Al₂NP (space group P3m1, #156) by DFT (PBEsol) => volume 15 Å3/atom
BaPbAsI (space group Pmm2) by AM05 (remark: doubtful: it relaxed to a cell whose proportions differ from the given one's by over 8%) => volume 49 Å3/atom
ordered Ga₀.₂₅Al₀.₇₅N (space group Pm, #6), (001) biaxial strain, ε = +2.25% by DFT (PBEsol) => volume 11 Å3/atom
diamond cubic silicon by DFT (PBEsol) => volume 20 Å3/atom; vs experimental value: volume = 20.02 Å³/atom (diffraction)